Calculated properties

## tungsten disulfide (WS2), atomically thin sheet
DFT (PBEsol) results
E_vac − E_VBM: 5.6 eV

## chalcopyrite magnesium silicon nitride, -1.2% (001) biaxial strain
r²SCAN+D4 results
theoretical minimum direct band gap: 4.318 eV
observed: MgSiN2 (Pna21): smallest direct gap 6.35 eV (film, optical transmittance)